Computed values

ruthenium tetroxide (RuO4) (C2/c) by PET-OMAD-S+D3(BJ) (machine-learned potential) → average volume per atom 14.9 Å³/atom
InSbSeTe2 (R3m) by optB88-vdW → average volume per atom 31.1 Å³/atom
graphite (C) (P63/mmc), +0.5% biaxial strain in the (0001) plane by GFN1-xTB (tight binding) → average volume per atom 8.6 Å³/atom; vs measured: unstrained C (P63/mmc): volume = 8.82 Å³/atom (diffraction)
yttrium disilicate (Y2Si2O7) (P2_1/m), under uniaxial strain of -1% in the [100] direction by GGA-PBEsol → average volume per atom 12.7 Å³/atom; vs measured: unstrained Y2Si2O7 (P21/m): volume = 12.79 Å³/atom (diffraction)
AlInPSb (R3m) by LDA → average volume per atom 26.5 Å³/atom
AlGa2N3 (Imm2) by PET-OMat-S (machine-learned potential) → average volume per atom 11.4 Å³/atom
Cd4S3Se (Pmm2), (001) biaxial strain, ε = +1.6% by Stillinger-Weber (force field) → average volume per atom 26.0 Å³/atom
Al4PSb2As (Pmm2), external pressure of 8 GPa by r²SCAN → average volume per atom 23.0 Å³/atom
FeZnTl2F7 (Imma) by PBE+U → average volume per atom 16.2 Å³/atom
lead scandium niobate (Pb2ScNbO6) (Amm2), under uniaxial strain of +0.5% in the [100] direction by GGA-PBEsol → average volume per atom 13.7 Å³/atom
greenockite (cadmium sulfide), under uniaxial strain of -2.4% in the [0001] direction by Stillinger-Weber (force field) → average volume per atom 24.5 Å³/atom; vs measured: unstrained CdS (P63mc): volume = 25.12 Å³/atom (diffraction)
Cd5S2Se2Te (I-4m2), external pressure of 1 GPa by GGA-PBEsol → average volume per atom 27.5 Å³/atom
W2Ta3C5 (I4/mmm) by GGA-PBE → average volume per atom 10.9 Å³/atom
Ti3Ge2Si (P63/mmc) by PET-OMAD-S (machine-learned potential) → average volume per atom 16.7 Å³/atom
Ge2ZrSnO6 (P4/mmm) by AM05 → average volume per atom 13.4 Å³/atom
MoPBr (P-6m2) by LDA → average volume per atom 17.6 Å³/atom
zirconium monosilicide (ZrSi) (F-43m), external pressure of 12 GPa by GGA-PBE → average volume per atom 24.2 Å³/atom; vs measured: ZrSi (Cmcm) at ambient pressure: volume = 17.49 Å³/atom (diffraction)
Cu2MgO4 (I4_1/a), external pressure of 6 GPa by SevenNet-l3i5 (machine-learned potential) → average volume per atom 9.6 Å³/atom
Zr2SnPbO6 (P4/mmm) by GGA-PBE → average volume per atom 14.6 Å³/atom
SiWO5 (I4mm), external pressure of 1.5 GPa by vdW-DF2 → average volume per atom 15.3 Å³/atom
Co5RuTaNb (Pmm2) by GGA-PBEsol → average volume per atom 12.0 Å³/atom
AgLiCl2 (R-3m) by r2SCAN+D3(BJ) → average volume per atom 18.5 Å³/atom
Rb4MnFe3F12 (Cmmm) by PBE+U → average volume per atom 15.5 Å³/atom
cubic lithium bismuthide by GGA-PBEsol → average volume per atom 18.7 Å³/atom